tetragonal ordered Hg0.2Zn0.8S (space group I-4) / SevenNet-0 (machine-learned potential) / G_H 25.81 GPa / modulus of elasticity (Hill average) 68.34 GPa / single-crystal elastic constant C11 92.75 GPa / single-crystal elastic constant C12 46.92 GPa / single-crystal elastic constant C13 54.13 GPa / single-crystal elastic constant C33 86.05 GPa
tetragonal AgPtTi2 (space group P4/mmm) / MACE-MPA-0 (machine-learned potential) / volume per atom 16.3 Å3/atom
InGaAlBSb4 (space group P222) / PET-MAD-S 1.6 (machine-learned potential) / longitudinal wave velocity of the polycrystalline aggregate 4.287 km s⁻¹ / transverse acoustic velocity v_T in polycrystalline form 2.425 km s⁻¹ / Debye characteristic temperature from elastic data 266.7 K
Sc2Co2MnFeGe4 (space group C222) / SCAN (remark: not the ground state) / density of states within about 0.2 eV of the Fermi energy 0.472 states/eV per atom / spin polarization ratio near the Fermi energy -0.75 % / maximum local spin moment 3.395 μ_B
trigonal AlSiTi (space group P3_212) / HSE06 hybrid DFT / theoretical energy band gap 0.00 eV
monoclinic S3SeTe2Zn6 (space group C2) / r2SCAN meta-GGA / mean separation ⟨d⟩ between tellurium and its 4 closest neighbors 2.591 Å / mean separation ⟨d⟩ between selenium and its 4 closest neighbors 2.453 Å
trigonal ordered Ge0.5Si2Sn0.5C2 (space group P3m1) / r2SCAN meta-GGA / lowest ω_opt(Γ) (< 0 if imaginary) 61.45 cm⁻¹
rhombohedral AlO4ScZn (space group R3m) / PBE0 / theoretical energy band gap 5.79 eV
hexagonal Be (space group P6_3/mmc) / CHGNet 0.3.0 (machine-learned potential) / volume per atom 8.1 Å3/atom; vs measured: volume 8.11 Å³/atom (diffraction)
cubic RuTaW2 (space group F-43m) / vdW-DF / enthalpy of formation -0.05 eV/atom
monoclinic BeCu2GeSe2Te2 (space group C2) / OFR2 / theoretical energy band gap 0.00 eV
Cs4TlI4Cl (space group I4) / HISS+SOC / theoretical energy band gap 4.39 eV
tetragonal BiGa2Nb4Rh4Sb (space group I-4), on the lattice of Nb4Co4Ga2BiSb / HSE06 hybrid DFT (remark: without LO-TO splitting) / highest phonon wavenumber at q = 0 (without LO–TO splitting) 323 cm⁻¹
orthorhombic ordered Sn0.4Si0.1Ge0.5 (space group Imm2) / DFT (PBEsol) / volume per atom 27.0 Å3/atom
tetragonal AlNi2SbZr2 (space group I-42d) / r2SCAN meta-GGA (remark: without LO-TO splitting) / highest phonon wavenumber at q = 0 (without LO–TO splitting) 329 cm⁻¹
hexagonal Al2O3 (space group P6_3/mmc) / HSE06 hybrid DFT / lowest ω_opt(Γ) (< 0 if imaginary) 158.9 cm⁻¹